Computed values

Q: What does r²SCAN+rVV10 give for monoclinic SnAuAgTe$_{3}$ (No. 11)?
A: The volume per atom is 26.6 Å^3/atom.

Q: What does r²SCAN give for lithiowodginite (Ta$_{3}$LiO$_{8}$)?
A: The volume per atom is 11.5 Å^3/atom.
Experiment gives it a volume of 11.41 Å³/atom (diffraction).

Q: What does r²SCAN give for monoclinic PtFe$_{3}$Sb$_{8}$ (No. 10) (remark: the magnetic order is undecided)?
A: The largest atomic magnetic moment is 2.09 μB, the μ_0M_s is 0.00 T, the absolute DOS spin polarization at E$_{F}$ is 0.00 % and the E(lowest non-FM order) − E(FM) is -22 meV per magnetic atom.

Task: estimate the r²SCAN+rVV10 result for triclinic CuC$_{2}$N$_{3}$H$_{2}$ (No. 2).
Answer: bulk modulus 39 GPa

Q: What does r²SCAN+rVV10 give for Bi2SbTe (R-3m)?
A: The calculated energy band gap is 0.00 eV.

Task: estimate the HSE06 with spin-orbit coupling result for SiTeS (C2/m).
Answer: calculated energy band gap 1.89 eV

Q: What does r²SCAN give for Nb4Ga2C (F-43m)?
A: The bulk modulus is 205 GPa.

Q: What does r²SCAN give for monoclinic SnGaInO$_{5}$ (No. 10)?
A: The bulk modulus is 157 GPa.

Q: What does the study of doping limits (r²SCAN+rVV10, against HSE06's band edges) give for orthorhombic CdDyCsTe$_{3}$ (No. 63)?
A: The n-type doping limit below the CBM is 0.39 eV, the p-type pinning energy relative to the VBM is -0.22 eV and the doping limit (lesser of n-type and p-type) is -0.22 eV.

Task: estimate the vdW-DF-cx result for monoclinic GaMg$_{2}$PN$_{4}$ (No. 7).
Answer: mass per unit volume 3.83 g cm⁻³ and formation energy with respect to competing phases -3 meV/atom

Q: What does r²SCAN give for monoclinic CuPtCa$_{2}$ (No. 11)?
A: The mass per unit volume is 6.09 g cm⁻³, the formation energy with respect to competing phases is 9 meV/atom, the energy of cohesion is 4.06 eV per atom and the total density of states (TDOS) at E$_{F}$ is 0.33 per eV per atom.

Q: What does r²SCAN+rVV10 give for Zr4Cd2N (Fd-3m)?
A: The modulus of elasticity in shear is 51 GPa and the elastic modulus is 136 GPa.

Q: What does r²SCAN give for Pt15GaSi24 (P3m1)?
A: The calculated energy band gap is 0.00 eV.

Q: What does r²SCAN+rVV10 give for the (01-15) surface of Rh3TlPbS2 (R-3m)?
A: The work function φ is 4.62 eV.

Task: estimate the HSE06 (on a learned potential's structures, which DFT didn't relax again where its forces were small, with any size correction from that potential's own relaxations, and in HSE06's lattice) result for ZrSnO4 (Cmmm).
Answer: HSE06 migration barrier of interstitial Cu along the lowest-energy path 0.14 eV

Q: What does r²SCAN+rVV10 give for As2P2S7 (P21/c)?
A: The volume per atom is 24.8 Å^3/atom.
Measurements on As2P2S7 (P21/c) find a volume of 25.00 Å³/atom (diffraction).